First-principles data

compound & symmetry & case & method & volume [Å³ per atom] & lab value \\
\hline
hexagonal LiBeAs & #186 & - & MS-B86bl & 13.6 & LiBeAs (P4/nmm): volume = 14.57 Å³/atom (diffraction) \\
triclinic ordered NaCd0.5Zn1.5Al0.5Ga0.5Te4 & #1 & - & DFT (PBEsol) & 31.6 & - \\
rhombohedral Bi2S3 (bismuth sulfide) & #167 & +1.6% uniaxial strain along [0001] & SevenNet-0 (machine-learned potential) & 28.2 & unstrained Bi2S3 (Pnma): volume = 25.36 Å³/atom (diffraction) \\
cubic MgY3C & #221 & +1% uniaxial strain along [110] & SevenNet-0 (machine-learned potential) & 24.8 & - \\
trigonal In2B4As3N3 & #156 & - & PET-OMAD-S (machine-learned potential) & 12.3 & - \\
rhombohedral ordered Cd0.4Zn0.6O & #160 & - & DFT (PBEsol) & 13.3 & - \\
tetragonal ordered Ga0.6Al0.4Bi & #119 & - & PET-OMAD-S (machine-learned potential) & 31.8 & - \\
trigonal La3YS6 & #156 & - & DFT (LDA) & 24.4 & - \\
ScInAl2N4 & P-4m2 & +1.2% biaxial strain in the (100) plane & rSCAN & 12.8 & - \\
rhombohedral B6O (boron suboxide) & #166 & at 4 GPa & PBEsol+D3(BJ) & 7.1 & B6O (R-3m) at ambient pressure: volume = 7.34 Å³/atom (diffraction) \\
rhombohedral HfZrNbN2 & #160 & - & DFT (LDA) & 13.0 & - \\
tetragonal CsAgPo & #129 & - & DFT (PBEsol) & 36.4 & - \\
orthorhombic BaAgAuS2 & #67 & - & PET-OMAD-S (machine-learned potential) & 22.2 & - \\
tetragonal KAuC2 & #131 & +2.4% biaxial strain in the (001) plane & WC & 25.4 & - \\
hexagonal diamond silicon & - & -0.5% uniaxial strain along [0001] & PET-MAD-S 1.6 (machine-learned potential) & 20.1 & unstrained Si (Fd-3m): volume = 20.02 Å³/atom (diffraction) \\
orthorhombic ordered Ge0.25Si0.75 & #63 & - & DFT (r2SCAN) & 20.7 & - \\